{"compound": "C16H11ITe", "space_group": "No. 1", "method": "HSE06+D3", "density [g/cm³]": 2.100, "mean distance to the nearest neighbour [Å]": 1.215, "lattice constant a [Å]": 4.024, "lattice constant b [Å]": 8.026, "lattice constant c [Å]": 11.27, "mean distance from the Te site to its first shell of neighbours [Å]": 2.010}
{"compound": "beta-cristobalite silica", "space_group": "No. 122", "system": "-1.2% biaxial strain parallel to (100)", "method": "SCAN+rVV10", "volume [Å³/atom]": 14.2, "measured": "unstrained SiO2 (P3221): volume = 12.56 Å³/atom (diffraction)"}
{"compound": "W2CoAg", "space_group": "Pmm2", "method": "r²SCAN", "density of states within about 0.2 eV of the Fermi level [states/eV per atom]": 0.794, "mean Fermi velocity [10⁵ m/s]": 3.321}
{"compound": "carbon disulfide", "space_group": "No. 136", "system": "at a pressure of 2 GPa", "method": "TASK", "theoretical smallest direct gap [eV]": 3.159}
{"compound": "La4Ge2SSe", "space_group": "Cmmm", "system": "at 1 GPa", "method": "r²SCAN", "longest distance from La to its first shell of neighbours [Å]": 3.094, "change in volume [%]": -1.463}
{"compound": "Hf4Se3Te5", "system": "sheet", "method": "LDA", "density of states within about 0.2 eV of the Fermi level [states/eV per atom]": 0.219}
{"compound": "Sc4PSeS2", "space_group": "No. 10", "method": "r²SCAN", "density of states within about 0.4 eV of the Fermi level [states/eV per atom]": 0.447}
{"compound": "L12 Fe3Ga", "system": "uniaxial strain ∥ [111]: -1.5%", "method": "HSE06", "theoretical band gap [eV]": 0.00}